Benchmark for Cs2Pt3S4 (Fmmm)

Volume. Calculations give 28.51 Å³/atom with PET-OMat-S (machine-learned potential), 26.41 Å³/atom with GGA-PBEsol, 27.1 Å³/atom with optB88-vdW, 26.17 Å³/atom with SevenNet-0+D3(BJ) (machine-learned potential), 27.56 Å³/atom with PET-MAD-S 1.6 (machine-learned potential), 28.69 Å³/atom with GGA-PBE, 26.02 Å³/atom with TM, 27.96 Å³/atom with HSE, 27.41 Å³/atom with r²SCAN, 26.2 Å³/atom with r²SCAN+rVV10 and 26.49 Å³/atom with HSEsol. Measurements give 26.22 Å³/atom (diffraction).